Simulation summary

Q: What does DFT-HSE06 give for aluminium selenide (Al2Se3) [#9] (+2% biaxial strain in the (001) plane)?
A: The volume is 26 Å³/atom.
In experiments on unstrained Al2Se3 (Cc), the volume is 24.63 Å³/atom (diffraction).

Task: estimate the DFT-HSE06 result for barium carbonate (BaCO3) [#160] (-0.5% biaxial strain in the (0001) plane).
Answer: volume 15 Å³/atom
Experiment gives unstrained BaCO3 (Pnma) a volume of 15.19 Å³/atom (diffraction).

Task: estimate the PET-OMat-S (machine-learned potential) result for Al1 In1 S2 [#140].
Answer: volume 24 Å³/atom

Task: estimate the DFT-r2SCAN result for I3 Rb2 Tl1 [#71].
Answer: volume 48 Å³/atom